Simulation summary

Zn2CdMgS4 (Pm) | MACE-MPA-0+D3(BJ) (machine-learned potential) (remark: without LO-TO splitting) | highest Γ-point phonon frequency 346 cm-1
Al3BSb4 (R3m) | SCAN | N(E) within ~0.2 eV of E_F 0.024 states/eV per atom
B2 FeCo (Pm-3m) | DFT-PBE (remark: doubtful) | avg. Fermi velocity v_F 3.646 10⁵ m/s
RuZrSr2O6 (I4/m) | DFT-PBE | N(E) within ~0.2 eV of E_F 0.249 states/eV per atom | spin polarization near the Fermi level -98.37 % | largest atomic spin magnetic moment 1.461 μB
GaScN2 (P4/mmm), -0.8% uniaxial strain along [100] | DFT-PBEsol | volume 10.4 Å3/atom
HgZn3Se4 (Pm), -1% biaxial strain in the (010) plane | DFT-PBEsol | volume 23.7 Å3/atom
GaAlN2 (P3m1) | DFT-PBE | density 4.614 g/cm³ | average distance from each atom to its closest neighbor 1.923 Å | unit-cell edge length a 3.174 Å | unit-cell edge length c 5.146 Å | average Ga-site bond length (4 nearest neighbors) 1.960 Å
titanium orthosilicate (TiSiO4) (Pmn21) | DFT-r2SCAN | conduction-band effective mass 1.24 mₑ
HgY (Pm-3m) | DFT-PBE | N(E) within ~0.2 eV of E_F 1.069 states/eV per atom | avg. Fermi velocity v_F 3.533 10⁵ m/s | Hill shear modulus 26.05 GPa | Young's modulus (Voigt–Reuss–Hill average) 68.99 GPa | second-order elastic constant C11 87.45 GPa | second-order elastic constant C12 54.38 GPa
cubic GeTe (Fm-3m) | PBE0 | theoretical E_g (direct) 1.143 eV
elemental silicon (Si) | DFT-PBEsol | theoretical E_g (direct) 2.516 eV [measured: smallest direct gap = 3.29 eV (at 300 K, by electroreflectance, on a single crystal)]
Al2CuRu (Cmmm), -1% biaxial strain in the (100) plane | DFT-PBEsol | maximum first-shell bond length around ruthenium 3.022 Å | perpendicular strain ε_⊥ along the (100) normal 1.326 %
Ir3Co7 (P3m1), +0.5% biaxial strain in the (0001) plane | PET-OMat-S (machine-learned potential) | E_strained − E_unstrained 0.835 meV/atom | half-trace of the in-plane stress tensor (compression negative) 2.159 GPa
Fe3Co2Mn (P-3m1) | DFT-PBE | enthalpy of formation 0.03 eV/atom
MoTiN2 (P63/mmc) | PET-OMat-S (machine-learned potential) | volume 9.9 Å3/atom
Li4TeSeO8 (Amm2), +3% biaxial strain in the (001) plane | MACE-MPA-0+D3(BJ) (machine-learned potential) | E_strained − E_unstrained 5.158 meV/atom | half-trace of the in-plane stress tensor (compression negative) 2.263 GPa